DFT results

Calculations on Ba2ScAgO4 (#123) with SCAN+rVV10 yield a mean electron mass of 1.49 m_e.
Calculations on InAlPSb (#25) (P = 1.5 GPa) with HSE03 yield a theoretical band gap of 0.77 eV.
Calculations on PbTiF6 (Fm-3m) (+3% uniaxial strain along [001], other dimensions held) with HISS yield a theoretical band gap of 6.22 eV.
Calculations on Pt2SSe3 (Cm) (at 2 GPa) with r2SCAN+D3(BJ) yield a density of states within about 0.2 eV of the Fermi level of 0.155 states/eV per atom.
Calculations on PtAg3 (#221) with r2SCAN+SOC yield a density of states within about 0.2 eV of the Fermi level of 0.304 states/eV per atom and a mean Fermi velocity of 8.924 10⁵ m/s.
With HSE06+D3(BJ), we obtain for ThOHBr (#166) a mean electron mass of 1.75 m_e.
Calculations on Ti4AlN2S (#187) with HSE06 yield a bulk modulus of 180 GPa.
With M05-2X, we obtain for InTe-I (remark: doubtful) a theoretical band gap of 2.58 eV. Experiment gives InTe (I4/mcm) a band gap of 0.4 eV (tetragonal TlSe-type, 77 K, scanning tunnelling spectroscopy).